Simulation summary

orthorhombic ThCu5In (space group Pnma, no. 62); r2SCAN; electronic density of states N(E_F) with SO coupling 0.36 per eV per atom
orthorhombic CaAuIn (space group Pnma, no. 62); r2SCAN; ΔH_f -0.77 eV/atom
BaPaBr6 (space group C2/m); r²SCAN+rVV10; per-atom electron population of the occupied Ba(5p) states 6.0; normalized first moment of the occupied Ba 5p projected density of states about the VBM -13.62 eV; per-atom electron population of the occupied Pa(6d) states 2.2; per-atom electron population of the occupied Pa(5f) states 1.8; normalized first moment of the occupied Pa 5f projected density of states about the VBM -1.30 eV; per-atom electron population of the occupied Br(4p) states 5.4
tetragonal Ni7SbP2 (space group I4/mmm, no. 139); r2SCAN; worst-axis resistivity scaling figure of merit ρ_0 × λ 28.4 ×10⁻¹⁶ Ω m²
ScNi (space group Pm-3m); r2SCAN; ΔH_f -0.47 eV/atom; vs measured: formation enthalpy -89.3 kJ/mol (give or take 0.024, by direct synthesis calorimetry)
orthorhombic La2NiCuSi4 (space group Amm2, no. 38); r2SCAN (remark: metallic, and in good metals electrons carry most of the heat); ratio of bulk to shear moduli (K/G) 1.55; longitudinal wave velocity 5.86 km s⁻¹; transverse elastic wave velocity v_t 3.45 km s⁻¹; average elastic wave velocity v_m 3.83 km s⁻¹; Debye characteristic temperature 432 K; theoretical minimum κ_L 1.0 W/mK
trigonal MgMnAsO6 (space group P-31c, no. 163); r²SCAN+U; average volume per atom 9.9 A^3/atom
SrFeCoSi2 (space group I-4m2); r2SCAN; ΔH_f -0.34 eV/atom